{"compound": "B2 MgAg", "space_group": "Pm-3m, No. 221", "system": "under 4 GPa pressure", "method": "DFT (PBEsol)", "volume [Å³/atom]": 17, "observed": "MgAg (Pm-3m) at ambient pressure: volume 18.16 Å³/atom (diffraction)"}
{"compound": "chalcopyrite copper gallium disulfide", "method": "r2SCAN meta-GGA", "volume [Å³/atom]": 19, "observed": "volume 18.72 Å³/atom (diffraction)"}
{"compound": "lutetia", "space_group": "R-3c, No. 167", "method": "MACE-MPA-0 (machine-learned potential)", "volume [Å³/atom]": 14, "observed": "Lu2O3 (I213): volume 14.02 Å³/atom (diffraction)"}
{"compound": "RuCo3Si4", "space_group": "R3, No. 146", "system": "(0001)-plane biaxial strain: -1%", "method": "MACE-MPA-0 (machine-learned potential)", "volume [Å³/atom]": 11}
{"compound": "Li2AlPTe", "space_group": "P4/mmm", "method": "r2SCAN meta-GGA", "volume [Å³/atom]": 20}
{"compound": "15R-zinc sulphide", "space_group": "R3m, No. 160", "method": "r²SCAN+D4", "volume [Å³/atom]": 19, "observed": "volume 19.85 Å³/atom (15-layer polytype, diffraction)"}
{"compound": "B1 sodium iodide", "system": "(111)-plane biaxial strain: -1%", "method": "DFT (PBEsol)", "volume [Å³/atom]": 32, "observed": "unstrained NaI (Fm-3m): volume 33.90 Å³/atom (diffraction)"}
{"compound": "Nb3CN2", "space_group": "R32, No. 155", "method": "MACE-MPA-0 (machine-learned potential)", "volume [Å³/atom]": 11}
{"compound": "Ge2SbAsTe5", "space_group": "P3m1", "method": "rev-vdW-DF2", "volume [Å³/atom]": 29}
{"compound": "yttrium niobate", "space_group": "P-4m2, No. 115", "method": "r2SCAN meta-GGA", "volume [Å³/atom]": 11, "observed": "YNbO4 (C2/c): volume 12.36 Å³/atom (diffraction)"}
{"compound": "Cd2HgF6", "space_group": "C2/c, No. 15", "method": "DFT (PBEsol)", "volume [Å³/atom]": 13}
{"compound": "Co2AgPd", "space_group": "P2/m, No. 10", "system": "spins antiparallel between neighbouring (100) planes", "method": "DFT (PBEsol)", "volume [Å³/atom]": 13}